Calculated properties

formula	space group	case	method	remark	result	experiment
InGaZnO4	R3m	-	DFT (PBEsol)	-	cell length a 3.318 Å; lattice parameter c 25.80 Å; ρ 6.359 g/cc; average nearest-neighbour interatomic distance 1.985 Å; shortest Ga–X distance (X in the first shell) 1.915 Å; longest Ga bond length in the first coordination shell 1.974 Å	InGaZnO4 (amorphous): density = 5.9 g/cm³ (film, X-ray reflectivity)
RbLaMn4As4	C2/m	-	WC	doubtful: it includes the strain energy of another functional's geometry	E_form -0.46 eV atom⁻¹	-
AlMn	Pm-3m, no. 221	-	SCAN	not the ground state	largest local magnetic moment (spin contribution) 2.732 Bohr magnetons	AlMn (τ, P4/mmm): ordered moment = 1.94 μB (for Mn)
NaZnF3	Pnma, no. 62	-	r²SCAN+rVV10	-	calculated band-gap energy 4.55 eV	-
Ge3C2	Cm, no. 8	+0.75% biaxial strain in the (001) plane	GFN1-xTB (tight binding)	doubtful: it relaxed to a cell whose proportions differ from the given one's by over 8%	density of states within about 0.2 eV of the Fermi energy 0.152 states/eV per atom; E(ε) − E(0) 0.759 meV atom⁻¹; direction-averaged in-plane stress σip (positive for tension) 1.043 GPa	-
PbSnO2	-	sheet, +1.5% uniaxial strain along a shortest lattice vector	DFT-LDA	doubtful	E_vac − E_CBM 3.10 eV	-
WCoNiSi6	P3m1, no. 156	-	DFT (PBEsol)	-	ρ 6.336 g/cc; average nearest-neighbour interatomic distance 2.306 Å; cell length a 3.695 Å; lattice parameter c 10.42 Å; mean W-site bond distance (CN = 8) 2.574 Å	-
HT-clinoenstatite MgSiO3	-	+1.5% biaxial strain in the (001) plane	DFT (PBE)	-	atomic volume 11.4 Å³ per atom	unstrained MgSiO3 (Pbca): volume = 10.41 Å³/atom (diffraction)